[HSE06] CuTiS3 (P2_1/m) (remark: doubtful: it includes the strain energy of another functional's geometry): E_form = -0.72 eV atom⁻¹
[rev-vdW-DF2] TeS2 (P-3m1): B_0 = 32 GPa
[GW (G₀W₀@r2SCAN)] GaAl7P2As6 (Pm): calculated minimum direct energy gap = 2.218 eV
[PBEsol+DMFT] Ag2MoBr6 (R-3), +0.5% uniaxial strain along [11-20]: largest long-lived d-shell local moment in the paramagnetic state = 2.158 Bohr magnetons, largest instantaneous d-shell magnetic moment = 2.599 Bohr magnetons
[PET-OMAD-S (machine-learned potential)] Ta2W3Ga (Cmmm): atomic volume = 16.0 Å³/atom
[PBEsol] Pb5Ge4Si7 (Pm), +1.8% shear deformation between [010] and [001]: D(E) averaged from about 0.4 eV below to about 0.4 eV above E_F = 0.234 states/eV per atom, elastic strain energy = 0.400 meV atom⁻¹, shear component of the stress tensor = 0.272 GPa
[r2SCAN+D3(BJ)] TaOI3 (C2/m): mean Ta-site bond distance (CN = 2) = 1.938 Å
[BEEF-vdW] SrMg2InGe (I4mm): atomic volume = 26.4 Å³/atom
[TASK] Ca2OF2 (P-3m1) (remark: doubtful): directional harmonic mean hole mass ⟨1/m_h*⟩⁻¹ = 3.065 m_e
[PET-MAD-S 1.6 (machine-learned potential)] Sr2PtZn (R3m): E_form = -0.66 eV atom⁻¹
[HSE06] Ti8AgPdZn2 (I4/mmm) (remark: doubtful: it includes the strain energy of another functional's geometry): E_form = -0.23 eV atom⁻¹
[TM] Mo2Al3 (I4/mmm): atomic volume = 15.1 Å³/atom
[SevenNet-l3i5 (machine-learned potential)] Mo2Cr3C2 (C2/m) (remark: without LO-TO splitting): highest Γ-point phonon frequency = 660 cm^-1
[PBEsol] TiTa3CN3 (P3m1): atomic volume = 10.5 Å³/atom
[MACE-MPA-0 (machine-learned potential)] LaHgSbS (R-3m): E_form = -1.05 eV atom⁻¹
[PBEsol] B11 TiAu (P4/nmm), (001) in-plane biaxial strain of -1%: atomic volume = 16.3 Å³/atom; vs measured: unstrained TiAu (Pm-3m): volume = 17.23 Å³/atom (diffraction)
[r2SCAN] SrEuPd4Sn4 (P4mm) (remark: doubtful): D(E) averaged from about 0.2 eV below to about 0.2 eV above E_F = 0.770 states/eV per atom
[LDA] VCo3 (I4/mmm): D(E) averaged from about 0.2 eV below to about 0.2 eV above E_F = 1.292 states/eV per atom, Fermi-surface average of v_F = 2.153 10⁵ m/s, spin polarization near E_F = -17.31 %, largest local magnetic moment (spin contribution) = 0.867 Bohr magnetons
[r2SCAN] Pb2Mg2SSe3 (P4mm): atomic volume = 24.8 Å³/atom
[LDA (VWN)] CsBe4As3 (P4/mmm): electron effective mass m* = 0.36 m_e
[PBEsol] BaSrCo4O8 (P-3), +1.5% uniaxial strain along [0001]: calculated band gap E_g = 0.00 eV
[mBJ] Li2Ba2SbBi (P-6m2): directional harmonic mean hole mass ⟨1/m_h*⟩⁻¹ = 0.273 m_e
[PBEsol] hexagonal La2O3 (P-3m1), +1% biaxial strain in the (11-20) plane (remark: without LO-TO splitting): highest Γ-point phonon frequency = 435 cm^-1; vs measured: unstrained La2O3 (P-3m1): highest zone-centre phonon = 408 cm⁻¹ (single crystal, Raman spectroscopy)
[PBEsol] Ba3WN3 (Cmcm): E_form = -0.80 eV atom⁻¹